ordered Ta₀.₅Nb₀.₅N (No. 164), S_N, 25% S by r²SCAN → density of states within about 0.4 eV of the Fermi energy 0.417 states/eV per atom
CoCu₄NiAl₆ intermetallic (No. 10) by vdW-DF-C09 (remark: doubtful) → density of states within about 0.4 eV of the Fermi energy 0.281 states/eV per atom
Pt₂CuAl intermetallic (No. 123), Rh_Pt, 1 in 16 by GGA-PBEsol → density of states within about 0.4 eV of the Fermi energy 0.260 states/eV per atom
La4RuSn (C2/c), Ca substituting for La (next to 8 La, 2 Ru and 2 Sn), 1 in 16 by GGA-PBEsol (remark: doubtful: the cells may differ in a second way, such as a distortion that only some of them made, so their differences needn't come from the stated change) → density of states within about 0.4 eV of the Fermi energy 0.985 states/eV per atom
Si (311) surface, 9.8 Å film, hydrogen-capped by HSE → theoretical minimum direct energy gap 2.127 eV, γ (relative to bulk and molecular H₂) 0.345 J/m^2; vs experiment: bulk Si (crystalline silicon, Fd-3m): smallest direct gap 3.35 eV (E0' transition)
NaPb2O6I (P21/c), S substituting for O (site 3 of 3), 1 in 24 by r2SCAN+rVV10 (remark: doubtful: it includes the strain energy of another functional's geometry) → energy of substitution 2.52 eV
NbW₄S₅Se₅ (No. 8), two-dimensional (2D) nanosheet, 1 layer by rev-vdW-DF2 (remark: doubtful: the average over energy may be far from the value at the Fermi level itself, and can even change the other way) → density of states within about 0.2 eV of the Fermi energy 0.302 states/eV per atom
InSb2Se (P-1), (010) surface, 13.9 Å film by r²SCAN → electron affinity (EA) 3.92 eV
CrSeI (No. 11), S_Se, 1 in 8 by r2SCAN+rVV10 → energy of substitution -0.33 eV
iron rhodium sulfide (FeRh₂S₄) (No. 141), Br_S, 1 in 16 by GGA-PBEsol (remark: doubtful) → lattice parameter a 6.771 angstrom, unit-cell parameter c 9.554 angstrom, mean nearest-neighbor distance dNN of the dopant site 2.233 angstrom, volumetric strain based on volume per atom 1.983 %
manganese aluminum silicide (Mn₂AlSi) (No. 139), (100) face, 5.6 Å film by r²SCAN → WF 4.35 eV
magnesium cadmium mercury telluride (MgCd₂Hg₄Te₇) (No. 8) by MS-B86bl → theoretical electronic gap between occupied and empty levels 0.086 eV
PdAu₄In₂ intermetallic (No. 65), v_Au× (site 1 of 2), 28-atom cell by r²SCAN → average outward relaxation of the first-neighbor shell around the defect -0.059 angstrom, largest host-atom relaxation distance 0.091 angstrom
zinc-blende ScN by r²SCAN → average volume per atom 14.6 Å^3/atom; vs experiment: ScN (Fm-3m): volume 10.94 Å³/atom (diffraction)
Zr₆GeBi₂ (No. 189) by HSE → theoretical band gap 0.00 eV
InSeO3F (P-1) by GGA-PBEsol → lowest Γ-point phonon frequency excluding acoustic modes (imaginary reported as negative) 64.67 cm-1
Ti₂Al intermetallic (No. 62), (010) face, 9.0 Å film by EAM (force field) → surface energy 1.22 J/m^2
TaMo10 (C2/m), (100) surface, 5.6 Å film by r2SCAN+SOC → density of states within about 0.2 eV of the Fermi energy 1.053 states/eV per atom
hafnium tin selenide (Hf₂Sn₃Se₁₀) (No. 12), two-dimensional (2D) nanosheet, 2 layers by optB88-vdW → WF 6.12 eV
InMn2GaO6 (R3), Si substituting for Ga, 1 in 4 by GGA-PBEsol → net μ_spin per cell 33 Bohr magnetons, max. atomic spin moment ms 3.962 Bohr magnetons
UMoN4 (P4/mmm) by HSE → density of states within about 0.4 eV of the Fermi energy 0.267 states/eV per atom
zirconium nickel silicide (ZrNiSi₂) (No. 63), (001) face, 13.4 Å film by r²SCAN → surface energy 1.55 J/m^2
Ga₇PAs₆ (No. 160), Ga_As× (site 6 of 6), 42-atom cell by r²SCAN → average outward relaxation of the first-neighbor shell around the defect -0.004 angstrom, largest host-atom relaxation distance 0.063 angstrom
SrPbTi6O14 (Pm) by evGW0@PBEsol → optical transition energy (median) 9.197 eV